{"formula": "monoclinic sodium hydroxide", "sg": "P21/m", "case": "biaxially strained by +2.25% in the (010) plane", "xc": "PBEsol", "volume [Å³/atom]": 10.7, "lab value": "unstrained NaOH (P21/m): volume = 10.98 Å³/atom (diffraction)"}
{"formula": "trigonal Cd2HgZnS4", "sg": "P3m1", "case": "30% unlike-species pairs, P3m1 ordering", "xc": "PBEsol", "energy relative to the P3m1 order with 20% unlike pairs [meV/atom]": 0.978, "hole mass (harmonic mean over directions) [m_e]": 0.242}
{"formula": "Cs2Sn2Br3I3", "sg": "Pmmm", "case": "+0.75% biaxial strain in the (001) plane", "xc": "HSE06@PBE", "computed band gap [eV]": 1.02, "lab value": "unstrained Cs2Sn2Br3I3 (alloy, Pm-3m): band gap = 1.56 eV (diffuse reflectance)"}
{"formula": "trigonal lithium indium selenide", "sg": "P3m1", "xc": "PBEsol", "remark": "doubtful: the gap is so narrow that the bands may be crossed or inverted", "computed band gap [eV]": 0.14, "lab value": "LiInSe2 (orthorhombic, Pna21): band gap = 2.86 eV (direct)"}